Calculated properties

Task: estimate the DFT (PBE) result for CdZnNbVO7 (#1) (-1% isotropic strain within the (001) plane).
Answer: average volume per atom 14.4 Å^3/atom

Q: What does DFT (PBEsol) give for ordered TiTa0.5Nb0.5Al6 (#47) (uniaxial strain ε = -1% along [100])?
A: The average DOS within approximately ±0.4 eV of the Fermi level is 0.302 states/eV per atom, the E_strain is 0.955 meV/atom and the axial stress under uniaxial loading (tensile positive) is -1.843 GPa.

Q: What does DFT (PBE) give for cubic CsPbBr3 (Pm-3m) (+2.25% shear strain between [001] and [110])?
A: The harmonic mean of the directional hole effective masses is 0.181 mₑ, the E_strain is 0.294 meV/atom and the τ is 0.096 GPa.
In experiments on unstrained CsPbBr3 (Pnma), the hole mass is 0.24 m_e (single crystal, angle-resolved photoelectron spectroscopy).

Task: estimate the r2SCAN meta-GGA result for AgCu3O2 (#64) (+1% isotropic strain within the (001) plane).
Answer: average volume per atom 14.2 Å^3/atom

Task: estimate the r2SCAN meta-GGA result for AuGaSe2 (P-3m1).
Answer: D_calc 8.630 g cm⁻³, mean distance to the closest neighbouring atom 2.704 Å, lattice constant a 3.757 Å, c-axis length 6.684 Å and average nearest-neighbor distance at the 6-coordinate Se site 2.740 Å

Q: What does optB88-vdW give for CrMoN2 (#166) (remark: not the ground state)?
A: The average DOS within approximately ±0.2 eV of the Fermi level is 0.554 states/eV per atom, the Fermi velocity averaged over the Fermi surface is 3.919 10⁵ m/s, the spin polarization near the Fermi level is 36.95 % and the maximum local spin moment is 2.567 μ_B.

Task: estimate the DFT (PBE) result for B6P (R-3m).
Answer: formation energy from the elements -0.30 eV atom⁻¹
In experiments on it, the formation enthalpy is -129.7 kJ/mol (298 K, from white phosphorus; uncertainty up to 25 kcal/mol; assumed Debye temperature used, vapour equilibrium).

Q: What does GFN1-xTB (tight binding) give for Ge3Si (P-6m2)?
A: The average volume per atom is 23.7 Å^3/atom.

Q: What does DFT (PBE) give for MgPbGe2N4 (#8) (at a pressure of 10 GPa)?
A: The longest Pb bond length in the first coordination shell is 2.362 Å and the relative volume variation is -9.018 %.

Task: estimate the DFT-LDA result for ordered Sb2S1.5Te1.5 (#12) (remark: doubtful: it includes the strain energy of another functional's geometry).
Answer: formation energy from the elements -0.23 eV atom⁻¹

Task: estimate the PET-OMat-S (machine-learned potential) result for Cu2FeGeTe4 (#121) (at a pressure of 4 GPa).
Answer: average volume per atom 25.0 Å^3/atom

Task: estimate the DFT (PBEsol) result for ordered Ga0.5Al0.5As0.5P0.5 (#6) (uniaxial strain ε = -3% along [010]).
Answer: average volume per atom 21.2 Å^3/atom